DFT results

* Ta3C2Si in P6_3/mmc, under biaxial strain of -1.5% in the (0001) plane: r2SCAN unit cell dimension a 3.112 Å, lattice parameter c 18.11 Å, ρ_calc 13.01 g cm⁻³, average nearest-neighbor distance ⟨dNN⟩ 2.272 Å, shortest C–neighbor distance in the first coordination shell 2.184 Å, longest center-to-vertex distance in the C coordination polyhedron 2.222 Å
* B2NP in P3m1: PBEsol unit cell dimension a 2.876 Å, lattice parameter c 4.853 Å, ρ_calc 3.183 g cm⁻³, average nearest-neighbor distance ⟨dNN⟩ 1.689 Å, shortest P–neighbor distance in the first coordination shell 1.844 Å, longest center-to-vertex distance in the P coordination polyhedron 1.974 Å
* Ge3Si3N8 in Cc: PBE unit cell dimension a 8.085 Å, lattice constant b 13.94 Å, lattice parameter c 5.818 Å, ρ_calc 4.197 g cm⁻³, average nearest-neighbor distance ⟨dNN⟩ 1.780 Å, lattice angle β of the conventional cell 90.11 deg
* Sr2RuSnO6 in P4/mmm, under 2 GPa: PBE (remark: not the ground state) unit cell dimension a 4.000 Å, lattice parameter c 8.156 Å, ρ_calc 6.250 g cm⁻³, average nearest-neighbor distance ⟨dNN⟩ 2.163 Å, shortest O–neighbor distance in the first coordination shell 2.000 Å, longest center-to-vertex distance in the O coordination polyhedron 2.073 Å
* Cu2WS2Se2 in Fmm2, under 6 GPa: PBE+D3(BJ) unit cell dimension a 7.488 Å, lattice constant b 7.618 Å, lattice parameter c 9.289 Å, ρ_calc 6.681 g cm⁻³, average nearest-neighbor distance ⟨dNN⟩ 2.281 Å, shortest Se–neighbor distance in the first coordination shell 2.362 Å
* EuAg5 in P6/mmm, +0.5% biaxial strain in the (0001) plane: PBE unit cell dimension a 5.699 Å, lattice parameter c 4.675 Å, ρ_calc 8.729 g cm⁻³, average nearest-neighbor distance ⟨dNN⟩ 2.926 Å, shortest Eu–neighbor distance in the first coordination shell 3.291 Å, longest center-to-vertex distance in the Eu coordination polyhedron 3.686 Å [lab value: unstrained EuAg5 (CaCu5 type, P6/mmm): a = 5.62, c = 4.644 Å (powder)]
* monoclinic barium bismuthate in C2/m, under biaxial strain of +2% in the (100) plane: PBE unit cell dimension a 10.74 Å, lattice constant b 6.338 Å, lattice parameter c 6.388 Å, ρ_calc 7.468 g cm⁻³, average nearest-neighbor distance ⟨dNN⟩ 2.301 Å, shortest O–neighbor distance in the first coordination shell 2.148 Å [lab value: BaBiO3 (perovskite, C2/m): a = 4.354 Å (pseudo-cubic cell parameter of monoclinic crystal, powder x-ray diffraction, on the paper's own axes); unstrained BaBiO3 (orthorhombic): density 7.88 g/cm³]
* wurtzite gallium antimonide in P6_3mc, under 2 GPa: r2SCAN unit cell dimension a 4.270 Å, lattice parameter c 7.050 Å, ρ_calc 5.712 g cm⁻³, average nearest-neighbor distance ⟨dNN⟩ 2.622 Å [lab value: GaSb (F-43m) at ambient pressure: density 5.6137 g/cm³ (single crystal, 298 K)]
* WC-type tantalum nitride, under biaxial strain of -1% in the (0001) plane: PBEsol unit cell dimension a 2.894 Å, lattice parameter c 2.882 Å, ρ_calc 15.49 g cm⁻³, average nearest-neighbor distance ⟨dNN⟩ 2.206 Å, shortest N–neighbor distance in the first coordination shell 2.206 Å, longest center-to-vertex distance in the N coordination polyhedron 2.206 Å [lab value: unstrained TaN (B_h, P-6m2): a = 2.936, c = 2.885 Å; unstrained TaN (phase not stated): density 13.8 g/cm³ (given as specific gravity)]
* Sn2SSe in Pmn21, -0.5% uniaxial strain along [001]: rev-vdW-DF2 unit cell dimension a 4.121 Å, lattice constant b 11.53 Å, lattice parameter c 4.374 Å, ρ_calc 5.568 g cm⁻³, average nearest-neighbor distance ⟨dNN⟩ 2.711 Å, shortest S–neighbor distance in the first coordination shell 2.635 Å
* IrCoSi4 in R-3m, under 1.5 GPa: r2SCAN unit cell dimension a 3.844 Å, lattice parameter c 19.32 Å, ρ_calc 7.325 g cm⁻³, average nearest-neighbor distance ⟨dNN⟩ 2.305 Å, ⟨dNN⟩ (Ir site, 8-fold coordination) 2.442 Å
* CuAlAsCl in R3m, -2.4% biaxial strain in the (0001) plane: PBEsol unit cell dimension a 3.859 Å, lattice parameter c 19.17 Å, ρ_calc 4.047 g cm⁻³, average nearest-neighbor distance ⟨dNN⟩ 2.325 Å, shortest Al–neighbor distance in the first coordination shell 2.347 Å, longest center-to-vertex distance in the Al coordination polyhedron 2.366 Å
* Pd3Ni5Si8 in Cm, [001] axis strained uniaxially by +1.5%: PBE unit cell dimension a 10.84 Å, lattice constant b 6.691 Å, lattice parameter c 8.046 Å, ρ_calc 6.487 g cm⁻³, average nearest-neighbor distance ⟨dNN⟩ 2.339 Å, shortest Si–neighbor distance in the first coordination shell 2.260 Å
* GeSi5C5Sn in P3m1, under biaxial strain of -0.5% in the (0001) plane: PBE unit cell dimension a 3.235 Å, lattice parameter c 16.80 Å, ρ_calc 4.273 g cm⁻³, average nearest-neighbor distance ⟨dNN⟩ 1.951 Å, shortest Ge–neighbor distance in the first coordination shell 2.312 Å, longest center-to-vertex distance in the Ge coordination polyhedron 2.419 Å
* MoAsI in Pnma, at 6 GPa: PBE+D3(BJ) unit cell dimension a 6.187 Å, lattice constant b 3.336 Å, lattice parameter c 11.92 Å, ρ_calc 8.043 g cm⁻³, average nearest-neighbor distance ⟨dNN⟩ 2.602 Å, shortest Mo–neighbor distance in the first coordination shell 2.553 Å
* HfZr2NbN4 in R3m, [0001] axis strained uniaxially by -1.5%: PBEsol unit cell dimension a 3.195 Å, lattice parameter c 30.62 Å, ρ_calc 9.380 g cm⁻³, average nearest-neighbor distance ⟨dNN⟩ 2.230 Å, shortest Nb–neighbor distance in the first coordination shell 2.210 Å, longest center-to-vertex distance in the Nb coordination polyhedron 2.238 Å
* RuCoSi2 in P2_1: PBEsol unit cell dimension a 4.561 Å, lattice constant b 4.560 Å, lattice parameter c 4.567 Å, ρ_calc 7.559 g cm⁻³, average nearest-neighbor distance ⟨dNN⟩ 2.324 Å, lattice angle β of the conventional cell 90.20 deg
* ThPd2Si2 in I4/mmm, under biaxial strain of +2.4% in the (001) plane: r2SCAN unit cell dimension a 4.320 Å, lattice parameter c 9.773 Å, ρ_calc 9.123 g cm⁻³, average nearest-neighbor distance ⟨dNN⟩ 2.599 Å, shortest Si–neighbor distance in the first coordination shell 2.368 Å, longest center-to-vertex distance in the Si coordination polyhedron 2.500 Å
* Sc4InN5 in I4/m, +1% biaxial strain in the (001) plane: r2SCAN unit cell dimension a 7.259 Å, lattice parameter c 4.507 Å, ρ_calc 5.100 g cm⁻³, average nearest-neighbor distance ⟨dNN⟩ 2.226 Å, shortest N–neighbor distance in the first coordination shell 2.220 Å, longest center-to-vertex distance in the N coordination polyhedron 2.371 Å
* Zr3HfO8 in P-4m2, under biaxial strain of +1% in the (001) plane: PBEsol unit cell dimension a 3.614 Å, lattice parameter c 10.29 Å, ρ_calc 7.170 g cm⁻³, average nearest-neighbor distance ⟨dNN⟩ 2.081 Å, shortest Zr–neighbor distance in the first coordination shell 2.084 Å, longest center-to-vertex distance in the Zr coordination polyhedron 2.084 Å
* Ga4Al2P5Sb in Cm, under biaxial strain of -0.8% in the (010) plane: PBEsol unit cell dimension a 20.27 Å, lattice constant b 3.950 Å, lattice parameter c 6.754 Å, ρ_calc 3.969 g cm⁻³, average nearest-neighbor distance ⟨dNN⟩ 2.363 Å, shortest P–neighbor distance in the first coordination shell 2.316 Å
* Ba2BiNbO6 in P4/mmm, under 5 GPa: r2SCAN unit cell dimension a 4.244 Å, lattice parameter c 8.467 Å, ρ_calc 7.324 g cm⁻³, average nearest-neighbor distance ⟨dNN⟩ 2.231 Å, shortest Nb–neighbor distance in the first coordination shell 1.911 Å, longest center-to-vertex distance in the Nb coordination polyhedron 2.122 Å
* TiMo2NbS8 in P3m1, [1-100] axis strained uniaxially by -3%: PBE+D3(BJ) unit cell dimension a 3.157 Å, lattice parameter c 23.88 Å, ρ_calc 4.654 g cm⁻³, average nearest-neighbor distance ⟨dNN⟩ 2.398 Å, shortest Ti–neighbor distance in the first coordination shell 2.386 Å, longest center-to-vertex distance in the Ti coordination polyhedron 2.403 Å
* Hf2Zr3O10 in I4/mmm, under biaxial strain of +2% in the (001) plane: PBEsol unit cell dimension a 3.641 Å, lattice parameter c 25.06 Å, ρ_calc 7.903 g cm⁻³, average nearest-neighbor distance ⟨dNN⟩ 2.207 Å, shortest Hf–neighbor distance in the first coordination shell 2.203 Å, longest center-to-vertex distance in the Hf coordination polyhedron 2.203 Å
* W2MoN3 in R3, under biaxial strain of -0.8% in the (0001) plane: PBEsol unit cell dimension a 4.982 Å, lattice parameter c 19.14 Å, ρ_calc 12.24 g cm⁻³, average nearest-neighbor distance ⟨dNN⟩ 1.984 Å, shortest W–neighbor distance in the first coordination shell 1.978 Å, longest center-to-vertex distance in the W coordination polyhedron 2.064 Å
* CoPt3GeSi3 in Pm: PBE unit cell dimension a 5.508 Å, lattice constant b 3.562 Å, lattice parameter c 6.011 Å, ρ_calc 11.28 g cm⁻³, average nearest-neighbor distance ⟨dNN⟩ 2.403 Å, lattice angle β of the conventional cell 90.69 deg
* Mg3CdZn2O6 in Cm, -1.2% biaxial strain in the (001) plane: PBEsol unit cell dimension a 17.07 Å, lattice constant b 3.268 Å, lattice parameter c 5.320 Å, ρ_calc 4.611 g cm⁻³, average nearest-neighbor distance ⟨dNN⟩ 1.978 Å, shortest Mg–neighbor distance in the first coordination shell 1.929 Å
* HfZrN2 in P4/nmm, -2% biaxial strain in the (001) plane: PBE unit cell dimension a 3.162 Å, lattice parameter c 9.216 Å, ρ_calc 10.73 g cm⁻³, average nearest-neighbor distance ⟨dNN⟩ 2.237 Å, shortest Hf–neighbor distance in the first coordination shell 2.236 Å, longest center-to-vertex distance in the Hf coordination polyhedron 2.286 Å
* wurtzite AlAs in P63mc, +3% biaxial strain in the (0001) plane: LDA unit cell dimension a 4.101 Å, lattice parameter c 6.456 Å, ρ_calc 3.599 g cm⁻³, average nearest-neighbor distance ⟨dNN⟩ 2.459 Å, shortest As–neighbor distance in the first coordination shell 2.459 Å, longest center-to-vertex distance in the As coordination polyhedron 2.490 Å [lab value: unstrained AlAs (F-43m): density 3.73 g/cm³ (300 K)]
* Pb2SnO4 in P42/mbc, at 6 GPa: PBE unit cell dimension a 8.592 Å, lattice parameter c 6.336 Å, ρ_calc 8.480 g cm⁻³, average nearest-neighbor distance ⟨dNN⟩ 2.116 Å, shortest Pb–neighbor distance in the first coordination shell 2.216 Å, longest center-to-vertex distance in the Pb coordination polyhedron 2.309 Å [lab value: Pb2SnO4 (tetragonal, P42/mbc) at ambient pressure: a = 8.738 Å]
* RbNaHI in P4mm, [001] axis strained uniaxially by +2%: PBE unit cell dimension a 4.330 Å, lattice parameter c 7.606 Å, ρ_calc 2.753 g cm⁻³, average nearest-neighbor distance ⟨dNN⟩ 2.691 Å, shortest H–neighbor distance in the first coordination shell 2.211 Å, longest center-to-vertex distance in the H coordination polyhedron 2.211 Å
* MnP-type nickel monosilicide in Pnma: PBE unit cell dimension a 5.198 Å, lattice constant b 3.338 Å, lattice parameter c 5.637 Å, ρ_calc 5.893 g cm⁻³, average nearest-neighbor distance ⟨dNN⟩ 2.288 Å, shortest Ni–neighbor distance in the first coordination shell 2.288 Å [lab value: a = 5.182, b = 3.334, c = 5.619 Å (powder X-ray diffraction, on the paper's own axes), density 5.92 g/cm³]